Computed values

Compound  Symmetry  System  Theory  Calculated lowest direct bandgap [eV]  measured
ordered W0.5Mo0.5Se2  Cm, no. 8  pressurized to 2 GPa  r2SCAN+D3(BJ)  1.445  W0.5Mo0.5Se2 (alloy, P63/mmc) at ambient pressure: smallest direct gap 1.6 eV (80 K, reflectance)
Br2I4Li2Th  C2/m, no. 12  -  TASK  3.893  -
wurtzite CdS  -  ε_[0001] = +3%, uniaxial  PBEsol+D3(BJ)  0.920  unstrained CdS (P63mc): band gap 2.58 eV (at 1.3 K)
CsRbLi2Se2  P4mm  on the lattice of CsKLi2Se2  M06-SX  3.471  -